HSEsol run on Pb5SeTe4 (R-3m), (11-20) surface, 4.5 Å film finished: VBM depth below vacuum = 5.09 eV
rSCAN run on rhombohedral Al2NP (R3m), (11-20) surface, 5.2-Å-thick slab finished: VBM depth below vacuum = 5.46 eV
r2SCAN+D3(BJ) run on Ga2SeS (Cm), sheet, 1 layer finished: VBM depth below vacuum = 6.23 eV
PBE run on t-O2Zr, (1 0 0) surface, 7.2-Å-thick slab finished: VBM depth below vacuum = 5.85 eV
PBEsol run on monoclinic LaLuNa2S4 (C2/m), (0 1 0) surface, 10.1-Å-thick slab finished: VBM depth below vacuum = 4.74 eV
PBE run on 3R-CuInO2, (11-20) surface, 6.7-Å-thick slab finished: VBM depth below vacuum = 4.74 eV
PBEsol run on BN, carbon-for-nitrogen substitution in a sheet, with 11.1% carbon finished: VBM depth below vacuum = 5.52 eV
rev-vdW-DF2 run on strontiofluorite (F2Sr), (1 1 1) surface, 16.9-Å-thick slab finished: VBM depth below vacuum = 7.86 eV; vs measured: F2Sr (Fm-3m): ionisation energy = 10.96 eV (printed as work function, Fermi energy plus half the gap)
r2SCAN run on rhombohedral MoS2, two-dimensional structure, number of layers: 3 (remark: doubtful) finished: VBM depth below vacuum = 5.49 eV; vs measured: MoS2 (2H monolayer, P63/mmc): ionisation energy = 6.02 eV (monolayer, UPS)
HSE06@PBE run on Ge-III, (0 0 1) surface, slab thickness 7.1 Å, H-passivated finished: VBM depth below vacuum = 5.51 eV
HSE06@PBE run on trigonal ordered Ga0.5Al0.5P (P3m1), (11-20) surface, 3.9-Å-thick slab finished: VBM depth below vacuum = 6.37 eV
LDA run on 2H-SZn, (11-20) surface, 7.6-Å-thick slab finished: VBM depth below vacuum = 6.41 eV; vs measured: SZn (phase not stated): ionisation energy = 7.5 eV (photothreshold)
r2SCAN run on zinc-blende MgSe (F-43m), (1 1 0) surface, 10.5-Å-thick slab finished: VBM depth below vacuum = 6.39 eV
r2SCAN+D4 run on trigonal Cd2MgTe3 (P3m1), (11-20) surface, 4.7-Å-thick slab finished: VBM depth below vacuum = 5.85 eV
HSE06@PBE run on Ga2AlPAs2 (P3m1), (11-20) surface, 7.9 Å film finished: VBM depth below vacuum = 5.62 eV
PBEsol run on trigonal AlN3Sc2 (P-3m1), (10-10) surface, 5.4-Å-thick slab finished: VBM depth below vacuum = 5.01 eV